Simulation summary

At the G₀W₀@r²SCAN, plus r²SCAN's shift by spin-orbit coupling level, NbS2Cl2 (space group C2/m) (r2SCAN+rVV10 optimized structure) shows a calculated band gap of 2.85 eV. Experimentally, it has a band gap of 1.89 eV (single crystal, 298 K, indirect, optical absorption).

According to DD-r²SCANH with spin-orbit coupling, zircon-type YAsO4 (structure relaxed at the r²SCAN level) has a calculated band gap of 7.78 eV.

According to B3LYP, TlAsSe2 (space group P21/c) (r2SCAN+rVV10 optimized structure) (remark: it relaxed far from the starting structure) has a calculated band gap of 1.90 eV.

According to vdW-DF3-opt2, ZnSc2S4 (space group Fd-3m) has a calculated band gap of 0.48 eV. When it is measured, the optical gap is 2.1 eV (at 300 K, by optical measurement).

According to HSE06+D3, alpha-BiB3O6 (space group C2) has a calculated band gap of 5.32 eV. Experimentally, it has a band gap of 4.55 eV (single crystal).

At the HLE17 level, GaSb-I (r2SCAN+rVV10 optimized structure) shows a calculated band gap of 0.00 eV. Experimentally, GaSb (F-43m) has a band gap of 0.8 eV (80 K, optical absorption edge).

According to AM05, Na6Si3OS8 (space group P21/c) has a calculated band gap of 3.44 eV. When Na6Si3OS8 (monoclinic) is measured, the band gap is 3.57 eV.

At the HSE06+D3 level, PbFe12O19 (space group P63/mmc) (remark: D3 may have made this false) shows a calculated band gap of 2.76 eV. Experiment gives it a band gap of 2.3 eV (n-type electrode).

At the an optimally tuned hybrid with spin-orbit coupling level, α-CsCl (space group Pm-3m) (on the r2SCAN+rVV10 structure) shows a calculated band gap of 8.58 eV. In experiments on it, the band gap is 8.3 eV (CsCl type, mostly low-temperature values).

According to MS2, K2Mg(CO3)2 (space group R-3m) has a calculated band gap of 4.76 eV.

According to CAM-B3LYP, K3Ta2AsS11 (space group Cc) (structure relaxed at the r²SCAN level) has a calculated band gap of 5.60 eV. Experimentally, it has an optical gap of 2.21 eV (powder, electronic absorption spectroscopy).

At the QSGW with the vertex level, 1:2 ordered perovskite Ba3MgTa2O9 (structure relaxed at the r²SCAN level) shows a calculated band gap of 6.25 eV.

According to PBE+D3, Tl2CeP2S7 (space group P21/c) (remark: D3 may have made this false) has a calculated band gap of 0.21 eV.

According to rVV10, antifluorite Rb2O has a calculated band gap of 1.10 eV.

At the HISS level, Y3Ga5O12 garnet (structure relaxed at the r²SCAN level) shows a calculated band gap of 6.36 eV. In experiments on Y3Ga5O12 (Ia-3d), the band gap is 6.6 eV (garnet, 298 K).

At the HSEsol level, cubic SiB6 shows a calculated band gap of 0.49 eV. Measurements on SiB6 (Pnnm) find a band gap of 0.5 eV (approximate).

At the HSEsol level, Nb3Br8 (space group R-3m) shows a calculated band gap of 1.08 eV. In experiments on Nb3Br8 (R-3m), the optical gap is 0.37 eV (layer-dimerized low-temperature phase, single crystal, FTIR transmission spectroscopy).

According to r²SCAN0, rock salt SnTe (space group Fm-3m) (structure relaxed at the r²SCAN level) has a calculated band gap of 0.84 eV. Measurements on it find a band gap of 0.3 eV (0 K).

At the HSE06+D3 level, Na2CdGe2Se6 (space group Cc) shows a calculated band gap of 2.45 eV.

At the r²SCAN0 level, Ba2YGaTe5 (space group Cmc21) shows a calculated band gap of 1.98 eV. In experiments on it, the band gap is 1.08 eV (powder, diffuse reflectance).

According to revPBE, Cs2CdGe3Se8 (space group P212121) (remark: it relaxed far from the starting structure) has a calculated band gap of 1.66 eV. Experiment gives it a band gap of 2.49 eV (orthorhombic).

According to B3LYP, BaV2O6·H2O (space group P212121) (remark: it relaxed far from the starting structure) has a calculated band gap of 5.06 eV.

At the OFR2 level, pyrite-type OsS2 shows a calculated band gap of 0.00 eV. Experimentally, it has an optical gap of 2.0 eV (298 K).

At the HISS level, Pb2(VO)3(SeO3)5 (space group Pnma) (at the r2SCAN+U geometry) shows a calculated band gap of 4.97 eV. When Pb2(VO)3(SeO3)5 (orthorhombic) is measured, the band gap is 3.14 eV.